Calculated properties

compound; symmetry; case; theory; result; measured
orthorhombic InYN2; Imm2; -; SevenNet-0 (machine-learned potential); incompressibility 155 GPa; -
ZnInAlO4; Imma; -4.5% uniaxial strain along [010]; PET-OMat-S (machine-learned potential); "energy relative to the unstrained structure 14.67 meV atom⁻¹; uniaxial stress (tension positive) -9.187 GPa"; -
β-AlGaO3; -; -1% equibiaxial strain in (001); GLLB-SC; calculated minimum direct band gap 6.427 eV; AlGaO3 (alloy, R-3c): band gap 6.45 eV (film, XPS energy-loss onset)
trigonal Ag2Li; P-3m1; -; optB88-vdW; E_form -0.12 eV/atom; -